Ni3Sn [P6_3/mmc] by LAK => electronic DOS in a window of about ±0.2 eV centered on the Fermi energy 0.587 states/eV per atom
Zn2HgSSe2 [Cmc2_1] by HSE06 => volume 24.0 Å³ per atom
Sc2CuC2 [C2/m], -3% uniaxial strain along [001] by TASK => electronic DOS in a window of about ±0.2 eV centered on the Fermi energy 0.250 states/eV per atom
tantalum monoarsenide [Fm-3m] by HISS => calculated bandgap 0.00 eV
Ca2Ni6Cu3Ag [Imm2] by MACE-MPA-0 (machine-learned potential) => volume 14.9 Å³ per atom
Zr2VAg [P4/mmm] by LAK => electronic DOS in a window of about ±0.2 eV centered on the Fermi energy 1.043 states/eV per atom, average vF 2.897 10⁵ m/s
Au5Al3 [Cmmm] by r²SCAN+rVV10 (remark: doubtful: it includes the strain energy of another functional's geometry) => formation energy -0.24 eV atom⁻¹
bismuth tetroxide [P4_2/mnm], initially in the rutile phase by rSCAN => electronic DOS in a window of about ±0.4 eV centered on the Fermi energy 0.346 states/eV per atom
hexagonal TeSb2, at 1 GPa by rev-vdW-DF2 => volume 31.2 Å³ per atom
NaSnF2Br [P2_1/m], lattice fixed to that of NaSnF2Cl by HSE06 => electron effective mass m* 0.65 mₑ
Ga3B3As4Sb2 [P3m1], -2.4% biaxial strain in the (0001) plane by r2SCAN (remark: doubtful) => c-axis lattice parameter 19.18 Å, maximum distance from Sb to its first-shell neighbors 2.511 Å, ε⊥ (normal to the (0001) plane) 1.252 %
CsScS2 [P6_3/mmc], at 2 GPa by DD-RSH-CAM => calculated bandgap 3.19 eV
C14H18Ag2Cl4N2 [C2/m] by HSE06+D3 => calculated direct gap Eg,dir 1.740 eV
Be4MgTe5 [I-4m2], on the lattice of Be4CdTe5 by WC => calculated bandgap 1.85 eV
W2MoSe6 [P-6m2], -0.75% biaxial strain in the (0001) plane by rev-vdW-DF2 => reciprocal of the direction-averaged inverse hole effective mass 1.068 mₑ, total energy per atom referenced to zero strain 1.712 meV atom⁻¹, half-trace of the in-plane stress tensor (compression negative) -1.652 GPa
ilmenite NiTiO3 [R-3], at 12 GPa by HLE17 => reciprocal of the direction-averaged inverse hole effective mass 1.572 mₑ, maximum atom-resolved spin moment 1.565 μB [experimental value: NiTiO3 (R-3) at ambient pressure: ordered moment = 2.25 μB (powder, for Ni, neutron diffraction)]
Ag2ReF6 [P-3m1] by LDA (remark: doubtful: the gap is so narrow that the bands may be crossed or inverted) => calculated bandgap 0.08 eV
ScSiSe3 [P-31m] by HSE06+D3 => elastic constant C33 20.19 GPa, elastic constant C44 4.09 GPa, isotropic Poisson ratio (VRH) 0.245
VMo2 [P2_1/m] by r2SCAN => volume 14.9 Å³ per atom
MnCu5As [P4/mmm], at 20 GPa by r2SCAN => calculated bandgap 0.00 eV
Ti3Sb4 [I4/mmm] by PBEsol => electronic DOS in a window of about ±0.2 eV centered on the Fermi energy 0.773 states/eV per atom
iron monoaluminide [Pm-3m], [110] axis strained by +2%, remaining dimensions unchanged by r2SCAN (remark: doubtful: the run may have ended in a false, metastable or unconverged electronic or spin state) => magnetization M 0.87 μB per atom
khatyrkite (Al2Cu), -0.75% axial strain in the [100] direction by HSE06 => volume 14.7 Å³ per atom [experimental value: unstrained Al2Cu (I4/mcm): volume = 14.96 Å³/atom (diffraction)]
C22H12S4 [P-1], at 3 GPa by SCC-DFTB+LJ (tight binding) (remark: doubtful) => electron effective mass m* 2.99 mₑ